Computed values

SrCu2Sn2 in No. 12, +2% uniaxial strain along [001], other dimensions held by DFT (r2SCAN) → frequency of the lowest Γ-point optical mode (negative values denote imaginary frequencies) 92.13 cm-1
Nb2Fe3Co in No. 166 by DFT (r2SCAN) (remark: doubtful) → ΔEf 0.0 eV atom⁻¹
RbNaGe2H6 in No. 6 by DFT (PBEsol) → hole effective mass (harmonic mean over directions) 1.243 m_0, shear modulus (VRH average) 6.82 GPa, Young's modulus (Voigt–Reuss–Hill average) 16.28 GPa, νH 0.194, longitudinal wave velocity of the polycrystalline aggregate 2.579 km/s
Ti2ZnSn in No. 139 by hybrid DFT (HSE06) → V/N 17 Å³ per atom
EuZnSi in No. 194 by PBEsol+U → theoretical energy band gap 0.0 eV
CuAg7Ge in No. 44 by DFT (r2SCAN) → density of electronic states g(E) within roughly 0.4 eV on either side of the Fermi level 0.266 states/eV per atom, largest normal-mode wavenumber at the simulation cell's Brillouin-zone center 156.2 cm-1, formation energy referenced to the I4/mmm phases of Cu8Ge and Ag8Ge 43.62 meV atom⁻¹
SrLaAuIn in No. 216 by HSE12s → density of electronic states g(E) within roughly 0.2 eV on either side of the Fermi level 0.665 states/eV per atom, average Fermi velocity 4.936 10⁵ m/s
V4FeNi in No. 123 by DFT (PBEsol) → frequency of the lowest Γ-point optical mode (negative values denote imaginary frequencies) 121.7 cm-1
Zr4RhCu in Cmmm by WC → theoretical energy band gap 0.0 eV
CoPt2Pd2 in No. 107 by DFT (r2SCAN) → magnetization M 0.6 μ_B/atom
HfTiAu2 in P4mm by r²SCAN+SOC → density of electronic states g(E) within roughly 0.2 eV on either side of the Fermi level 0.490 states/eV per atom, average Fermi velocity 4.506 10⁵ m/s
CaRuPdIn in No. 216 by TASK → theoretical energy band gap 0.0 eV
AlNbO4 in Pnc2, +1.6% uniaxial strain along [100] by vdW-DF-cx → strain-induced change in total energy 2.337 meV atom⁻¹, tension-positive uniaxial stress 4.883 GPa
Au7Co in Fm-3m by SCAN+rVV10 (remark: not the ground state) → V/N 16 Å³ per atom
AgCs2GaF6 in P-3m1 by DFT (r2SCAN) → V/N 20 Å³ per atom
TeAsF in No. 156 by rVV10 (remark: doubtful: it relaxed to a cell whose proportions differ from the given one's by over 8%) → theoretical energy band gap 0.6 eV
pseudocubic Si3P4 in No. 215 by DFT (PBEsol) → ΔEf -0.1 eV atom⁻¹
beta-cristobalite SiO2 in I-42d by DFT (PBEsol) (remark: without LO-TO splitting) → highest optical phonon frequency at Γ 1109 cm-1; vs measured: SiO2 (rutile (stishovite), P42/mnm): highest zone-centre phonon = 967 cm⁻¹ (Raman scattering)
NaGeO6I in No. 149 by SevenNet-0 (machine-learned potential) → elastic stiffness coefficient c44 14.06 GPa, νH 0.294, longitudinal wave velocity of the polycrystalline aggregate 4.774 km/s, isotropic aggregate VS 2.577 km/s, ΘD (elastic) 361.3 K
La3YO in Pm-3m by DFT (r2SCAN) → total EPC strength λ 0.527, electron MFP at 300 K 4.269 nm
CsGeO6I in No. 149, on the lattice of RbGeO6I by DFT (r2SCAN) → static relative permittivity 7
Cd5ZnTe6 in No. 156 by DFT (r2SCAN) → density 5.649 g/cm³, average nearest-neighbor distance 2.790 Å, lattice parameter a 4.582 Å, cell parameter along the c axis 22.52 Å, average nearest-neighbor distance at the 4-coordinate Te site 2.810 Å
Ba2AlNi3Ge4 in C222 by PET-OMat-S (machine-learned potential) (remark: doubtful: the cell and its end members may not have kept one structure) → formation energy referenced to the I4/mmm phases of BaAl2Ge2 and BaNi2Ge2 18.49 meV atom⁻¹
Mg4ZnS5 in No. 119 by DFT (PBEsol) → incompressibility 61 GPa